Crystal	Symmetry	Case	Method	Remark	Result	expt.
tetragonal MoTaW2	#123	-	DFT-LDA	-	enthalpy of formation -0.09 eV per atom	-
monoclinic TiIr3O8	#12	ε_[010] = +3.6%, uniaxial	DFT (PBE)	-	cell volume per atom 11.0 Å³ per atom	-
TiCu	P-6m2	at 10 GPa	revPBE	-	cell volume per atom 13.8 Å³ per atom	TiCu (P4/mmm) at ambient pressure: volume = 14.08 Å³/atom (diffraction)
Mo2Re2S5Se3	Pm	+4.5% shear strain between [010] and [001]	PBE+D3(BJ)	doubtful: the cells may differ in a second way, such as a distortion that only some of them made, so their differences needn't come from the stated change	average nearest-neighbor distance ⟨d_NN⟩ 2.427 Å; minimum distance from Re to its nearest neighbors 2.387 Å; maximum first-shell bond length around rhenium 2.542 Å	-
trigonal Te	#154	-	PBE+D3(BJ)	doubtful	total energy with respect to the Pm-3m structure -21.16 meV atom⁻¹	-
trigonal HgZn2SeTe2	#156	at 6 gigapascals	revPBE	-	cell volume per atom 27.2 Å³ per atom	-
cubic Mg3ZnSe4	#215	cell parameters taken from ZnCd3Se4	PET-OMat-S (machine-learned potential)	-	shear modulus (VRH average) 18.90 GPa; Young's modulus (Voigt–Reuss–Hill average) 47.70 GPa; elastic stiffness constant C11 50.30 GPa; elastic stiffness constant C12 24.88 GPa; elastic stiffness constant C44 24.66 GPa; polycrystalline Poisson's ratio ν (Hill average) 0.262	-
monoclinic CoNiGeSi	#4	-	DFT (PBE)	-	minimum distance from Co to its nearest neighbors 2.312 Å; maximum first-shell bond length around cobalt 2.885 Å	-